Formula, Symmetry, System, Method, Remark, Result, experimental value
InGa3P2Sb2, Cmm2, on the lattice of InAl3P2Sb2, r²SCAN+D3(BJ), -, theoretical band gap 0.2 eV, -
Ti6Co5Ir, Immm, -1% uniaxial strain along [010], HSE06, -, net moment 0.4 μB/atom, -
Li3MgGa4, P-4m2, -, r2SCAN, -, density of states within about 0.2 eV of the Fermi level 0.309 states/eV per atom, -
SbGaNAs, Pmm2, -, LDA, doubtful, density of states within about 0.4 eV of the Fermi level 0.314 states/eV per atom, -
HfFeSb, P63mc, -, SevenNet-0 (machine-learned potential), without LO-TO splitting, top optical phonon 205 cm-1, -
BaCa2GaO4F, I4/mcm, -, SevenNet-l3i5+D3(BJ) (machine-learned potential), -, bulk modulus 99 GPa, -
Ti4NO, I41md, -, vdW-DF2, -, energy of formation -1.6 eV/atom, -
Ba2SrIn3Ge3H3, R3, -, MS2, doubtful: it includes the strain energy of another functional's geometry, energy of formation -0.5 eV/atom, -
scandium monotelluride (ScTe), P63/mmc, -, r2SCAN, -, volume 25 Å³/atom, "volume = 24.71 Å³/atom (293 K, diffraction)"
CaMn2P2, I4/mmm, spins ferromagnetic, PBEsol, -, density of states within about 0.4 eV of the Fermi level 0.758 states/eV per atom; spin polarisation near the Fermi level -31.05 %; largest spin moment on one atom 1.063 μB, "CaMn2P2 (P-3m1): ordered moment = 4.2 μB (single crystal, for Mn, 6 K, single-crystal neutron diffraction)"
Ru2NiCu5, C2/m, at 20 GPa, v2-sregTM, -, density of states within about 0.2 eV of the Fermi level 0.757 states/eV per atom, -
Ca2Pd2GaSn3, Cm, at 0.5 GPa, HSE06, -, theoretical band gap 0.0 eV, -
CaNi2Pd2Al6, Amm2, -, r²SCAN-L, -, theoretical band gap 0.0 eV, -
Fe3Pt2, P-3m1, on the lattice of Fe3Ni2, PBEsol, -, net moment 1.8 μB/atom, -
BaTaAs2, P63/mmc, -, PBEsol, -, volume 24 Å³/atom, -
Hf2MnPt9, P4/mmm, -, HSE06, -, volume 16 Å³/atom, -